Calculated properties

SnGeSeTe in R3m, (11-20) surface, 8.5 Å film by optB88-vdW (remark: doubtful: it includes the strain energy of another functional's geometry) → surface energy 0.39 J/m2
rhombohedral CuCo(11-20) surface in R-3m, no. 166, 6.1 Å thick by GGA-PBEsol → density of states within about 0.2 eV of the Fermi level 0.961 states/eV per atom, spin polarisation near the Fermi level -71.72 %, largest spin moment on one atom 1.800 μB
orthorhombic distrontium silicide by GGA-PBEsol → volume 32.3 Å³/atom; vs experiment: volume = 33.35 Å³/atom (diffraction)
rhombohedral BiPbAg<sub>2</sub>Ca<sub>4</sub> in R-3m, no. 166, Zn-on-Ag substitution, 1 out of 8 by GGA-PBE (remark: doubtful) → density of states within about 0.4 eV of the Fermi level 0.262 states/eV per atom
tetragonal bismuth oxyselenide (Bi<sub>2</sub>O<sub>2</sub>Se) in I4/mmm, no. 139 by MACE-MPA-0 (machine-learned potential) → volume 19.1 Å³/atom; vs experiment: volume = 18.49 Å³/atom (diffraction)
NiAs-type chromium antimonide by GGA-PBE → volume 20.5 Å³/atom; vs experiment: volume = 19.88 Å³/atom (diffraction)
tetragonal indium(III) nitride (InN) in I4/mmm, no. 139, neutral H in an interstitial position, -0.75% biaxial (001) strain, 32-atom supercell, In-rich conditions by GGA-PBE → formation energy 0.93 eV
tetragonal TlCsClI(110) surface in P4mm, no. 99, 3.5 Å thick by PET-OMat-S (machine-learned potential) → surface energy 0.09 J/m2
monoclinic W<sub>2</sub>Se<sub>3</sub>Te in P2<sub>1</sub>/m, no. 11, 2D sheet, 1-layer slab by optB86b-vdW (remark: doubtful) → electron affinity 3.88 eV
monoclinic Cd<sub>3</sub>Os<sub>4</sub>Si<sub>3</sub> in C2/m, no. 12 by PET-MAD-S 1.6 (machine-learned potential) → bulk modulus 179 GPa
TiAl3-type InPd<sub>3</sub> by GGA-PBEsol → formation energy -0.47 eV/atom
trigonal Mo<sub>4</sub>STe<sub>7</sub> in P3m1, no. 156, neutral Cu in an interstitial position, 36-atom supercell by HSE (remark: doubtful: the step to a band edge, which was taken from another method's bands, may not hold here) → calculated gap between filled and empty levels 0.000 eV
trigonal In<sub>2</sub>AsSb in P3m1, no. 156, Sn-on-Sb substitution (site 1 of 3), 1 out of 9 by GGA-PBEsol (remark: doubtful) → net spin moment of the cell 0.303 μB, largest spin moment on one atom 0.024 μB
SnPbO2 in P4/nmm, sheet, 4 layers by rev-vdW-DF2 → cleavage energy 0.40 J/m2
cubic NbTaK<sub>2</sub>O<sub>6</sub> in Fm-3m, no. 225, neutral Nb vacancy, 40-atom supercell by B3LYP (remark: doubtful: the moment doesn't fit the electron count, so bands are partly filled on this k-mesh) → calculated widest gap near the Fermi level 0.918 eV, calculated gap between filled and empty levels 0.000 eV, net spin moment of the cell 3.747 μB, largest spin moment on one atom 0.437 μB; vs experiment: undoped KTa0.5Nb0.5O3 (alloy): band gap = 3.6 eV
O1-CoO2 in P-3m1, sheet, 3 layers by vdW-DF-cx → density of states within about 0.2 eV of the Fermi level 0.926 states/eV per atom, spin polarisation near the Fermi level -38.75 %, largest spin moment on one atom 0.540 μB
monoclinic Pt<sub>3</sub>Se<sub>4</sub>Te<sub>2</sub>(010) surface in C2/m, no. 12, 3.9 Å thick by r2SCAN+rVV10 (remark: doubtful: it includes the strain energy of another functional's geometry) → surface energy 0.63 J/m2
hcp aluminum, neutral Al vacancy, 72-atom supercell, referenced to the pure elements by EAM (force field) → formation energy 0.77 eV; vs experiment: Al (fcc, Fm-3m): vacancy formation energy = 0.67 eV (weighted average of published experiments)
ε-dititanium nitride(001) surface, 7.5 Å thick by DFT-LDA → work function 3.40 eV
rhombohedral ZnMgO<sub>2</sub>(11-20) surface in R-3m, no. 166, 6.0 Å thick by MACE-MPA-0+D3(BJ) (machine-learned potential) → surface energy 2.14 J/m2
WTiV2O8 in Pm by DFT-LDA → density of states within about 0.4 eV of the Fermi level 0.455 states/eV per atom, spin polarisation near the Fermi level 46.24 %, largest spin moment on one atom 1.093 μB
cotunnite-type barium hydride(001) surface, 7.8 Å thick by PBEsol+D3(BJ) (remark: doubtful: it includes the strain energy of another functional's geometry) → surface energy 0.72 J/m2
monoclinic ZnMg<sub>5</sub>S<sub>6</sub> in C2/m, no. 12, neutral antisite Mg on the S sublattice (next to 6 Mg), 24-atom supercell by DFT-LDA → calculated gap between filled and empty levels 0.000 eV
InScYN<sub>3</sub>, (010)-oriented film, thickness ≈ 7 Å, indices referred to the ordered cell by r²SCAN → electron affinity 2.39 eV